Simulation summary

In experiments on Pb0.8Sn0.2Te (alloy, Fm-3m), the band gap is 0.21 eV (300 K, p-type, electrolyte contact, near-surface region, capacitance-voltage extrapolation). We ran hybrid DFT (HSE06) on SnPb4Te5 (R-3m, No. 166) and found that its calculated smallest direct gap is 0.92 eV.
When TlCuHfS3 (Cmcm) is calculated with hybrid DFT (HSE06), the calculated smallest direct gap is 1.77 eV.
When CdMg2SeS2 (Cmc21, No. 36) is calculated with hybrid DFT (HSE06), the calculated smallest direct gap is 3.39 eV and the calculated band gap with SOC is 3.32 eV.
When AlZn2AgSe4 (I-42m, No. 121) is calculated with hybrid DFT (HSE06), the calculated smallest direct gap is 2.21 eV.
Experiment gives CaB2O4 (Pbcn) a density of 2.702 g/cm³ (I). When CaB2O4 (Pbcn) is calculated with r²SCAN0, the calculated smallest direct gap is 8.41 eV, the ρ_calc is 2.74 g/cm³ and the decomposition energy ΔE_d (compound minus competing phases) is 28 meV/atom.
When CrNaP2S6 (P21/c, No. 14) is calculated with hybrid DFT (HSE06), the calculated smallest direct gap is 2.86 eV.
We ran hybrid DFT (HSE06) on Rb3Mn2Br7 (I4/mmm) and found that its calculated smallest direct gap is 4.62 eV and its calculated band gap with SOC is 4.38 eV.
We ran r²SCANh on BaGe2O5 (barium digermanate) (Cmce, No. 64) and found that its calculated smallest direct gap is 3.78 eV, its calculated band gap with SOC is 3.78 eV, its ρ_calc is 6.18 g/cm³ and its decomposition energy ΔE_d (compound minus competing phases) is 31 meV/atom.
When IrSbTe (P213, No. 198) is calculated with hybrid DFT (HSE06), the calculated smallest direct gap is 1.60 eV.
We ran hybrid DFT (HSE06) on Ba3Mg3TeO14P2 (P321, No. 150) and found that its calculated smallest direct gap is 5.55 eV, its calculated band gap with SOC is 5.55 eV, its ρ_calc is 4.47 g/cm³ and its decomposition energy ΔE_d (compound minus competing phases) is 1 meV/atom.
In experiments on MgGeP2 (sphalerite, F-43m), the band gap is 2.0 eV and the density is 2.92 g/cm³ (298 K, X-ray). When chalcopyrite magnesium germanium phosphide is calculated with HSE06+D3, the calculated smallest direct gap is 2.00 eV, the calculated band gap with SOC is 1.99 eV, the ρ_calc is 3.11 g/cm³ and the decomposition energy ΔE_d (compound minus competing phases) is 27 meV/atom.
As measured, TiO2 (Pbca) has a band gap of 3.0 eV (brookite) and a density of 4.14 g/cm³ (brookite). We ran HSE06+D3 on brookite TiO2 (Pbca) and found that its calculated smallest direct gap is 3.90 eV, its ρ_calc is 4.25 g/cm³ and its decomposition energy ΔE_d (compound minus competing phases) is -139 meV/atom.
When Cu2GeTeSe2 (Cmc21, No. 36) is calculated with hybrid DFT (HSE06), the calculated smallest direct gap is 0.89 eV.
We ran hybrid DFT (HSE06) on AgBSe2 (Cc) and found that its calculated smallest direct gap is 2.49 eV and its calculated band gap with SOC is 2.45 eV.
We ran hybrid DFT (HSE06) on GaTiTaO6 (P42nm) and found that its calculated smallest direct gap is 3.56 eV, its calculated band gap with SOC is 3.56 eV, its ρ_calc is 6.84 g/cm³ and its decomposition energy ΔE_d (compound minus competing phases) is 34 meV/atom.
We ran hybrid DFT (HSE06) on Cs2Pt3Se4 (Fmmm) and found that its calculated smallest direct gap is 2.39 eV.
We ran hybrid DFT (HSE06) on tetragonal tantalum oxyphosphate and found that its calculated smallest direct gap is 5.98 eV.
When SnLuSbO6 (P312, No. 149) is calculated with DFT (r2SCAN), the calculated smallest direct gap is 3.67 eV.
Measurements on ZnTe (F-43m) find a band gap of 2.26 eV. We ran hybrid DFT (HSE06) on zinc blende ZnTe and found that its calculated smallest direct gap is 2.23 eV.
When Ga2Zn2O5 (R3m, No. 160) is calculated with hybrid DFT (HSE06), the calculated smallest direct gap is 3.00 eV.
We ran hybrid DFT (HSE06) on In2BeHg4Te8 (I-4m2, No. 119) and found that its calculated smallest direct gap is 1.15 eV.
As measured, Hg3Tl2Te4 (C2/c) has an optical gap of 0.9 eV (at an unstated temperature). When Hg3Tl2Te4 (C2/c, No. 15) is calculated with hybrid DFT (HSE06), the calculated smallest direct gap is 1.31 eV and the calculated band gap with SOC is 1.13 eV.
When SbP2O7 (P21/c) is calculated with DFT (r2SCAN), the calculated smallest direct gap is 3.35 eV.
When Ga4Se3 (Pnnm) is calculated with hybrid DFT (HSE06), the calculated smallest direct gap is 1.09 eV.
We ran r²SCANh on SrBe3O4 (P-62c) and found that its calculated smallest direct gap is 5.48 eV, its calculated band gap with SOC is 5.47 eV, its ρ_calc is 3.67 g/cm³ and its decomposition energy ΔE_d (compound minus competing phases) is -10 meV/atom.
When CdAg2GeTe4 (I-4, No. 82) is calculated with hybrid DFT (HSE06), the calculated smallest direct gap is 0.84 eV, the calculated band gap with SOC is 0.60 eV, the ρ_calc is 5.82 g/cm³ and the decomposition energy ΔE_d (compound minus competing phases) is -9 meV/atom.
We ran r²SCAN+U on Cu3GdBa2O6 (P4/mmm, No. 123) and found that its calculated smallest direct gap is 1.42 eV.
We ran hybrid DFT (HSE06) on Pt2RbSe3 (R-3m, No. 166) and found that its calculated smallest direct gap is 1.72 eV.
When Ag2SnTe2Se (Cmc21) is calculated with hybrid DFT (HSE06), the calculated smallest direct gap is 0.53 eV.
We ran hybrid DFT (HSE06) on In2AgAsSe2 (I-4m2, No. 119) and found that its calculated smallest direct gap is 0.54 eV.
We ran DFT (r2SCAN) on LiGa2AsSe2 (I-4m2) and found that its calculated smallest direct gap is 1.34 eV.
We ran r²SCAN+U on NiV2O6 (P-1) and found that its calculated smallest direct gap is 2.25 eV.